First-principles data

compound & space group & functional & modulus of elasticity in shear [GPa] & Young's modulus of elasticity [GPa] & observed \\
\hline
Y2CoAl4Ge2 & I4/mmm & r2SCAN meta-GGA & 73 & 176 & - \\
InVO4 & Cmcm & r²SCAN+rVV10 & 45 & 116 & - \\
Cr2Rh2N & R-3m & r²SCAN+rVV10 & 139 & 345 & - \\
Fe2SiO4 & Pnma & r²SCAN+rVV10 & 50 & 134 & shear modulus = 51 GPa (fayalite, 298 K, polycrystalline average), Young's modulus = 141 GPa (296 K, from the bulk modulus and Poisson's ratio measured by Chung) \\
thortveitite-type Cd2V2O7 & - & r2SCAN meta-GGA & 30 & 81 & - \\
KPt5 & P6/mmm & r2SCAN meta-GGA & 73 & 190 & - \\
W2As3 & C2/m & r2SCAN meta-GGA & 86 & 215 & - \\
ZrMnFe & Amm2 & GGA-PBEsol & 66 & 177 & - \\
Hf2Ga & I4/mcm & r2SCAN meta-GGA & 73 & 183 & - \\
Ir2Al & Pnma & r2SCAN meta-GGA & 127 & 332 & - \\
TiV2O5 & C2/c & r²SCAN+U & 94 & 245 & - \\
HfCl & R-3m & r²SCAN+rVV10 & 20 & 53 & - \\